DFT results

Compound & Symmetry & Theory & Calculated energy band gap [eV] & measured \\
\hline
strontium magnesium tin nitride SrMg₃SnN₄ & Cm & HSE & 2.0 & - \\
cadmium iodide Cd₃I₂ & Fddd & HSE & 1.2 & - \\
Cs₂AsTe₃ & P2₁/c & r2SCAN+rVV10 & 1.0 & - \\
CaLaMgTaO₆ & Pc & HSE & 5.9 & - \\
Al₂GeO₄ & Ama2 & TASK & 5.7 & - \\
zirconium sulfide ZrS₃ & P2₁/m & r2SCAN+D4 & 1.5 & optical gap 2.17 eV (monoclinic, single crystal, optical transmission) \\
lutetium bismuth oxide LuBiO₃ & R3c & r²SCAN & 3.5 & - \\
thallium zinc chloride Tl₆ZnCl₈ & Fm-3m & HSE & 3.6 & - \\
AgBiTe2 & R-3m & rev-vdW-DF2 & 0.0 & AgBiTe2 (rocksalt (B1), Fm-3m): band gap 0.3 eV \\
HgSiN2 & Pna21 & HSE & 1.6 & - \\
indium gallium aluminum oxide InGa₂AlO₆ & C2/c & HSEsol & 3.9 & - \\
Sr3Sn2O7 & Cmc21 & HSE & 4.1 & - \\
calcium bismuth tantalum oxide CaBi₂Ta₂O₉ & I4/mmm & G0W0 with spin-orbit coupling & 3.1 & - \\
Sc₂GeTe₄ & C2/m & DD-r2SCANH with spin-orbit coupling & 1.2 & - \\
Be2GeSiN4 & I-4 & G0W0 with spin-orbit coupling & 5.4 & - \\
Ag2InBS4 & I-4 & HSE & 2.1 & - \\
Ba₂ZnTeO₆ & R-3m & HSEsol & 4.2 & band gap 3.52 eV (12-layer polytype, powder, UV-visible absorption) \\
AlPSe₂S₂ & C2 & HSE & 2.8 & - \\
lutetium scandium oxide LuScO₂ & R-3m & r²SCAN & 0.0 & - \\
Mg₂GeSiN₄ & Pc & HSE & 4.9 & - \\
Co₂Se₂ICl & Pmm2 & HSE & 0.5 & - \\
InGaS3 & P61 & r2SCANh & 3.2 & band gap 2.73 eV (imaging spectroscopic ellipsometry) \\
YScO3 & Pnma & HSE & 6.3 & YScO3 (amorphous): band gap 6.0 eV (film) \\
gallium aluminum nitride Ga₃AlN₄ & Cm & B3LYP & 4.0 & Al0.25Ga0.75N (alloy, amorphous): optical gap 4.1 eV (film, from transmission cutoff near 300 nm, UV-visible transmission) \\
potassium silver oxide KAgO & I4/mmm & r²SCAN & 1.9 & - \\
beta1-NiZn & P4/mmm & r²SCAN & 0.0 & - \\
Ag₂HgGeS₄ & I-4 & HSE & 1.6 & - \\
Li₂HgSiTe₄ & I-42m & HSE & 1.6 & - \\
L10 FePd & P4/mmm & OFR2 & 0.0 & - \\
aluminum germanide Al₆Ge₅ & R-3c & HSE & 0.8 & - \\
CaZrGeO₅ & P-1 & HSE & 5.6 & - \\
Ti-W-Ga compound Ti₂WGa & Fm-3m & r²SCAN & 0.0 & - \\